Compound  Space group  System  Functional  Remark  Result  experiment
Ni2AuAlSb2(11-20)  R3m, #160  8.3 Å thick film  MACE-MPA-0 (machine-learned potential)  -  surface energy γ 0.76 J/m^2  -
monoclinic ZnP2(001)  -  7.4 Å thick film  GGA-PBE  -  EA 4.78 eV  -
CdSbS2Br  C2/m, #12  Se replacing Br, 25% Se doping  AM05  -  total magnetic moment per cell 1 μB; maximum site-projected spin moment 0.742 μB  -
ThSc3As4  Pm-3m, #221  neutral vacancy on the Th sublattice, relative to the pure elements, supercell of 32 atoms  r2SCAN+rVV10  -  formation energy 4.22 eV  -
GeSb2Te4  R3m  -  LDA  doubtful: it includes the strain energy of another functional's geometry  enthalpy of formation -0.05 eV/atom  GeSb2Te4 (phase not stated): formation enthalpy -92 kJ/mol
TaAsP(010)  C2/m, #12  5.0 Å thick film  MACE-MPA-0 (machine-learned potential)  -  surface energy γ 1.62 J/m^2  -
HfTiN(010)  Cmmm, #65  15.0 Å thick film  GGA-PBEsol  -  work function φ 3.63 eV  -
NbWS3Te  P3m1, #156  neutral vacancy on the W sublattice, +0.8% biaxial strain in the (0001) plane of the ordered structure, 24-atom supercell  GGA-PBE  -  D(E) averaged from about 0.4 eV below to about 0.4 eV above EF 0.576 states/eV per atom  -
WTaO4(100)  P-421m, #113  9.9 Å thick film  GGA-PBE  -  work function φ 4.88 eV  -
ordered LiFeP0.5As0.5  P4mm, #99  -  GGA-PBEsol  doubtful: the average over energy may be far from the value at the Fermi level itself, and can even change the other way  D(E) averaged from about 0.4 eV below to about 0.4 eV above EF 0.549 states/eV per atom  -
InAl2N3  P3m1, #156  neutral vacancy on the Al sublattice (site 3 of 4), 48-atom supercell  r²SCAN  doubtful: the moment doesn't fit the electron count, so bands are partly filled on this k-mesh  total magnetic moment per cell 2.751 μB; maximum site-projected spin moment 0.484 μB  -
NaCl  -  film, in (110) orientation,, ~8 Å thick, outermost Na replaced by Li  HSE06@PBE  -  calculated E_gap 5.83 eV  -
AgInI4  P2/m, #10  two-dimensional (2D) nanosheet, 1L  PBE+D3(BJ)  -  enthalpy of formation -0.59 eV/atom  -
TaNbC  P3m1, #156  neutral Ta antisite on the Nb site, 27-atom supercell  r²SCAN  -  average nearest-neighbor outward relaxation at the defect site -0.009 angstrom; max. displacement of host atoms 0.009 angstrom  -
InGaPSb  P3m1  (11-20) surface, 8.4 Å film  GGA-PBEsol  -  EA 3.89 eV  -
Hf3SSe5  R3, #146  two-dimensional (2D) nanosheet, 2 layers thick  r2SCAN+D3(BJ)  -  calculated smallest direct gap 1.689 eV  -
CrWN2  Pmm2, #25  Ta replacing W, 12.5% Ta doping  GGA-PBEsol  -  lattice parameter a 2.741 angstrom; lattice parameter b 2.777 angstrom; c lattice constant 4.778 angstrom; doped-site bond distance d_avg, averaged over the 6 nearest neighbours 2.139 angstrom; relative change in volume per atom 0.397 %  -
HfVN2  P-6m2, #187  -  GGA-PBEsol  -  lattice parameter a 3.564 angstrom; c lattice constant 4.285 angstrom; mass per unit volume 9.069 g/cc; average nearest-neighbor distance 2.058 angstrom; shortest interatomic distance 2.058 angstrom  -
Ba5Al9  R-3m  -  GGA-PBE  -  calculated E_gap 0.00 eV  -
CoNiSi4(110)  I41/amd, #141  3.8 Å thick film  GGA-PBEsol  -  calculated E_gap 0.00 eV  -
ordered In0.6Ga0.2Al0.2P  Imm2, #44  -  r²SCAN  -  calculated E_gap 1.62 eV  -
Pb3Sn2SeSTe3  C2, #5  -  HSE  doubtful: it includes the strain energy of another functional's geometry  formation energy referenced to the Imm2 phases of Pb3Sn2Se2Te3 and Pb3Sn2S2Te3 0.490 meV atom⁻¹  -
zinc-blende ZnO  -  -  WC  -  volume per atom 11.8 Å3/atom  ZnO (P63mc): volume 11.90 Å³/atom (298 K, diffraction)
WSi2  -  (001) film, about 12 Å thick  SCAN  -  work function φ 4.64 eV  -
NbOSe  P63mc, #186  two-dimensional (2D) nanosheet, 2 layers thick  PBE+D3(BJ)  -  calculated E_gap 0.00 eV  -
GeSiN2O  P21  (100) surface, 14.4 Å film  PBE+D3(BJ)  doubtful: it includes the strain energy of another functional's geometry  surface energy γ 1.83 J/m^2  -
chalcopyrite AgGaTe2  -  -  PW91  -  volume per atom 32.1 Å3/atom  volume 29.51 Å³/atom (diffraction)
MgH2WO5  P-1, #2  -  GGA-PBE  -  calculated E_gap 4.64 eV  -
K2Au3  -  film, in (100) orientation,, ~7 Å thick, outermost Au replaced by Ag  r2SCAN+D4  -  work function φ 2.92 eV  -
ordered Hg0.5Zn0.5Se0.5Te0.25S0.25  R3m, #160  -  LDA  -  incompressibility 68 GPa  -
ordered Hf0.125Zr0.875N  C2/m, #12  -  r2SCAN+rVV10  -  D(E) averaged from about 0.4 eV below to about 0.4 eV above EF 0.314 states/eV per atom  -
ordered SrHf0.5Ti0.5O3(100)  I4/m, #87  8.4 Å thick film  GGA-PBE  -  EA 3.03 eV  -